With HSEsol, we obtain for Sn8AuPb7Te16 (space group Cm) (spin-restricted) an energy of formation of -0.31 eV per atom.
Calculations on ordered Bi2Te2.5Se0.5 (space group Cm) with DFT-HSE06 yield a computed least direct gap of 0.83 eV.
With r2SCAN+rVV10, we obtain for Cr2SiO8 (space group P-3) a density of 3.17 g/cm³, an energy above competing phases of 79 meV/atom and a cohesive energy of 5.18 eV/atom.
With DFT-r2SCAN, we obtain for a (0 0 1) slab of CuCa2Ge (space group Amm2) a surface energy of 0.56 J/m².
With DFT-r2SCAN, we obtain for WLiNa3O5 (space group P-1) a depth of the self-trapped electron's level of 1.83 eV and an electron self-trapping energy of 0.74 eV.
With DFT-HSE06, we obtain for Ag5YBa2S6 (space group C2/m) a computed least direct gap of 2.41 eV and a computed band gap with spin-orbit coupling of 2.20 eV.
As measured, CdTe (F-43m) has a band gap of 1.49 eV (zincblende, 298 K, direct). Calculations on CdTe (cadmium telluride) with DD-RSH-CAM yield a computed band gap by DD-RSH-CAM of 1.97 eV.
Calculations on Mg4BaSi3 (space group P4/mmm) with DFT-PBEsol yield a net moment of 0.00 μB per atom.
Calculations on ThRb2Si3O9 (space group P63/m) with DFT-r2SCAN yield a computed band gap of 5.23 eV.
Calculations on beta-NaFeO2-type magnesium tin nitride with DFT-r2SCAN yield a volume of 13.9 Å³ per atom.
Calculations on a (2 0 -1) slab of Au3MgSr3 (space group C2/m) with DFT-r2SCAN (remark: on (20−1), C next to Sr, H to Au) yield an energy of CH4's fragments side by side in r2SCAN of 0.65 eV.
Calculations on a (0 0 1) slab of Rb2FeO4 (rubidium ferrate) (space group Pnma) with DFT-r2SCAN yield a surface energy of 0.24 J/m².
With DFT-r2SCAN, we obtain for Pt4Co5 (space group I4/mmm) a shear modulus of 89 GPa and a Young's modulus of 236 GPa.
Calculations on Hf4CaN6 (space group C2/m) with DFT-r2SCAN yield a net moment of 0.00 μB per atom.
With DFT-r2SCAN, we obtain for Al2BaGeS6 (space group P1) a shear modulus of 19 GPa and a Young's modulus of 48 GPa.
With DFT-r2SCAN, we obtain for a (2 0 1) slab of Ir4CrV3 (space group Cmmm) a surface energy of 2.81 J/m².
Calculations on Ga3IrBa (space group Cmcm) with DFT-r2SCAN yield an energy of formation of -0.53 eV per atom.
With DFT-r2SCAN, we obtain for MnRu2Ge (space group Fm-3m) a volume of 13.3 Å³ per atom.
With DFT-r2SCAN, we obtain for a (2 0 -1) slab of Ga7PdAg8O16 (space group C2/m) a surface energy of 1.28 J/m².
Calculations on Zn2HgTe2S (space group Cmc21) with the study of doping limits (r2SCAN+rVV10, against HSE06's band edges) yield a n-type doping limit below the conduction-band bottom of 0.19 eV and a p-type doping limit above the valence-band top of -0.23 eV.
With DFT-r2SCAN, we obtain for L21 AlNi2Sc a density of 5.80 g/cm³, a cohesive energy of 4.85 eV/atom and a states at Fermi level of 0.541 per eV per atom.
As measured, WIr3 (P63/mmc) has a volume of 14.35 Å³/atom (diffraction). Calculations on D019 WIr3 (space group P63/mmc) with DFT-PBEsol yield a volume of 14.3 Å³ per atom.
With r2SCAN+rVV10, we obtain for BaSiP2 (space group C2/c) a shear modulus of 17 GPa and a Young's modulus of 44 GPa.
With DFT-r2SCAN, we obtain for a neutral Hg vacancy in CuHg2AlS4 (space group I-4) (Hg-rich) a defect formation energy of 1.15 eV.
With DFT-r2SCAN, we obtain for MnCl2 (manganese(II) chloride) (space group P-3m1) a net moment of 0.00 μB per atom.
Calculations on NdAsO4 (neodymium arsenate) (space group I41/a) with r2SCAN+rVV10 (remark: 4f moments left out) yield a net moment of 0.00 μB per atom.
Calculations on Ga2La5Sb2 (space group Cmce) with DFT-r2SCAN yield a density of 6.24 g/cm³, an energy above competing phases of 8 meV/atom, a cohesive energy of 4.38 eV/atom and a states at Fermi level of 0.84 per eV per atom.
With r2SCAN+rVV10, we obtain for ScGeTe4 (space group Cmc21) a density of 5.83 g/cm³, an energy above competing phases of 52 meV/atom, a cohesive energy of 3.60 eV/atom and a states at Fermi level of 0.29 per eV per atom.
Experimentally, PtSb2 (Pa-3) has a smallest direct gap of 0.4 eV. With DFT-HSE06, we obtain for pyrite-type platinum diantimonide a computed least direct gap of 0.32 eV.
Calculations on Pd5B (space group P21/c) with RPBE yield an adsorption energy of H by RPBE of -0.27 eV, an adsorption energy of OH by RPBE of -0.14 eV and an adsorption energy of H less that of OH by RPBE of -0.12 eV.
Calculations on the (103) surface of Th2Ge (space group I4/mcm) with r2SCAN+rVV10 yield a surface energy of 1.63 J/m².
With RPBE, we obtain for a (2 0 1) slab of RhHoSb (space group Pnma) (remark: on (201), next to Ho, Rh and Sb) a barrier to splitting gaseous N2 in RPBE of 0.63 eV, a barrier to splitting adsorbed N2 in RPBE of 1.34 eV, a transition-state energy for splitting N2 in RPBE of 0.629 eV and an energy of N2's fragments side by side in RPBE of -0.59 eV.